Calculated properties

Experimentally, bulk Ca2CuO3 (Immm) has a band gap of 1.7 eV (electron spectroscopy).
Task: estimate the HSEsol result for the (100) dicalcium cuprate surface (Immm, orthorhombic) (9.7 Å thick film).
Answer: calculated energy band gap 0.00 eV

Q: What does hybrid DFT (HSE06) give for the (100) surface of Sr2Ti2AsSbOF2 (I4mm) (6.1 Å film)?
A: The calculated energy band gap is 0.00 eV.

Task: estimate the hybrid DFT (HSE06) result for the (001) surface of TiVO4 (C2/m) (12.3 Å film).
Answer: calculated energy band gap 2.09 eV

Task: estimate the WC result for NaCdP (F-43m, cubic) (remark: doubtful: the gap is so narrow that the bands may be crossed or inverted).
Answer: calculated energy band gap 0.03 eV

Task: estimate the r2SCAN+rVV10 result for the (0001) Sc₄Pd₂Al surface (R-3m, rhombohedral) (14.7 Å thick film).
Answer: calculated energy band gap 0.00 eV

In experiments on Bi2Se2Te (alloy, R-3m), the band gap is 0.25 eV (ARPES at 10-80 K).
Q: What does GW (G0W0 from PBEsol) give for Bi₂Se₂Te (R3m, rhombohedral)?
A: The calculated energy band gap is 0.63 eV.

Task: estimate the evGW0@PBEsol result for ZnHgGeTe4 (C2).
Answer: calculated energy band gap 0.79 eV

Task: estimate the HSE03 result for the (11-20) ordered Ga₀.₅Al₀.₅As₀.₅Sb₀.₅ surface (R3m, rhombohedral) (10.4 Å thick film).
Answer: calculated energy band gap 1.01 eV

Q: What does DFT (r2SCAN) give for ScHfNi (Pnma, orthorhombic)?
A: The calculated energy band gap is 0.00 eV.

Task: estimate the GW (G0W0 from r2SCAN) result for Rb₂CdPb (Cmcm, orthorhombic).
Answer: calculated energy band gap 0.53 eV

Task: estimate the PBEsol+D3(BJ) result for ordered BaS₀.₂Se₀.₈ (Immm, orthorhombic).
Answer: calculated energy band gap 1.96 eV

Task: estimate the hybrid DFT (HSE06) result for the (100) IrRhNi₂ surface (I-4m2, tetragonal) (3.6 Å thick film).
Answer: calculated energy band gap 0.00 eV

Q: What does HISS give for GaBiTe₂ (R-3m, rhombohedral)?
A: The calculated energy band gap is 0.49 eV.

Task: estimate the DFT-PBEsol result for a (110) surface slab of MgSc₃Pd₂ (approximately 12 Å thick).
Answer: calculated energy band gap 0.00 eV

Q: What does HISS give for the (010) surface of MgCu2SiSe3Te (Cm) (12.2 Å film)?
A: The calculated energy band gap is 2.91 eV.

Task: estimate the DFT (r2SCAN) result for the (100) Zr₄RhGa surface (I422, tetragonal) (13.3 Å thick film).
Answer: calculated energy band gap 0.00 eV

Q: What does hybrid DFT (HSE06) give for the (110) lutetium polonide surface (Fm-3m, cubic) (13.0 Å thick film)?
A: The calculated energy band gap is 0.00 eV.

Task: estimate the DFT-PBEsol result for Ba₄Pd₈As₄BiSb₃ (Amm2, orthorhombic) (remark: doubtful: it relaxed to a cell whose proportions differ from the given one's by over 8%).
Answer: calculated energy band gap 0.00 eV

Task: estimate the HISS result for germanium carbide (P-6m2, hexagonal).
Answer: calculated energy band gap 1.62 eV

Q: What does hybrid DFT (HSE06) give for the (11-20) CsLaTe₂ surface (R-3m, rhombohedral) (7.0 Å thick film)?
A: The calculated energy band gap is 1.83 eV.

Task: estimate the PBEsol+DMFT result for RhNiZn₂ (Fm-3m, cubic).
Answer: calculated energy band gap 0.00 eV

Task: estimate the r2SCAN+rVV10 result for CaSn₂Te₃ (P-3m1, trigonal).
Answer: calculated energy band gap 0.75 eV

Task: estimate the hybrid DFT (HSE06) result for ordered Mg₀.₆Hg₀.₄Se (I-4m2, tetragonal).
Answer: calculated energy band gap 1.41 eV

Q: What does HISS give for Ta₂SnO₆ (C2/m, monoclinic)?
A: The calculated energy band gap is 3.80 eV.

Task: estimate the MS-PBEl result for WPd₄Au (Pmmm, orthorhombic).
Answer: calculated energy band gap 0.00 eV

Q: What does hybrid DFT (HSE06) give for the (010) MgZn₆Ga₂ surface (Immm, orthorhombic) (3.7 Å thick film)?
A: The calculated energy band gap is 0.00 eV.

Task: estimate the DFT (r2SCAN) result for SrCrNiP₂ (I-4m2, tetragonal).
Answer: calculated energy band gap 0.00 eV

Q: What does HISS give for the (100) Zn₆S₅Te surface (C2, monoclinic) (17.4 Å thick film)?
A: The calculated energy band gap is 3.30 eV.

Task: estimate the hybrid DFT (HSE06) result for the (110) surface of PdAu8 (I4/mmm) (6.1 Å film).
Answer: calculated energy band gap 0.00 eV

Task: estimate the hybrid DFT (HSE06) result for the (010) surface of Cd2ZnS2Te (Imm2) (6.3 Å film).
Answer: calculated energy band gap 1.83 eV

Q: What does hybrid DFT (HSE06) give for the (110) surface of VRu2Zn (Fm-3m) (4.2 Å film)?
A: The calculated energy band gap is 0.00 eV.

In experiments on Mg0.25Zn0.75O (alloy, wurtzite, P63mc), the band gap is 3.8 eV (film, 300 K, optical absorption).
Task: estimate the HSEsol result for the (001) ordered Mg₀.₂₅Zn₀.₇₅O surface (C2/m, monoclinic) (11.1 Å thick film).
Answer: calculated energy band gap 3.21 eV